DFT results

At the PET-OMat-S (machine-learned potential) level, TaNi₅ (Cmmm, No. 65) ((001) in-plane biaxial strain of -1.5%) (remark: without LO-TO splitting) shows an ω_max(Γ) of 276 cm-1. At the HSE06 hybrid DFT level, zincblende cadmium selenide ((110) in-plane biaxial strain of +2%) shows a mean atomic volume of 29.7 Å³ per atom. Experiment gives unstrained CdSe (P63mc) a volume of 28.05 Å³/atom (diffraction). At the HSE06 hybrid DFT level, Cd4Hg2S4TeSe (P1) shows a density of 5.931 g/cm³, an average distance from each atom to its closest neighbor of 2.582 Å, a unit-cell parameter a of 7.399 Å, a lattice parameter b of 7.400 Å, a unit cell dimension c of 7.412 Å and an average distance d_avg from Te to the 4 nearest atoms of 2.795 Å. At the DFT (PBEsol) level, HfZrTi₂N₄ (Pmmm, No. 47) (remark: without LO-TO splitting) shows an ω_max(Γ) of 625 cm-1.